Simulation summary

MACE-MPA-0 (machine-learned potential) run on SiZr2TiO8 [P-4m2] (remark: without LO-TO splitting) finished: maximum zone-center phonon frequency (no LO-TO splitting) = 690 cm-1
PET-OMAD-S (machine-learned potential) run on wurtzite InAs [P63mc] (remark: without LO-TO splitting) finished: maximum zone-center phonon frequency (no LO-TO splitting) = 209 cm-1; vs measured: InAs (P63mc): highest zone-centre phonon = 217.2 cm⁻¹ (nanostructure, 78 K, Raman scattering)
SevenNet-l3i5 (machine-learned potential) run on CoAl3 [Pm-3m], [111] axis strained uniaxially by +2.4% (remark: without LO-TO splitting) finished: maximum zone-center phonon frequency (no LO-TO splitting) = 430 cm-1
PBE run on hexagonal WC [P-6m2] (remark: without LO-TO splitting) finished: maximum zone-center phonon frequency (no LO-TO splitting) = 606 cm-1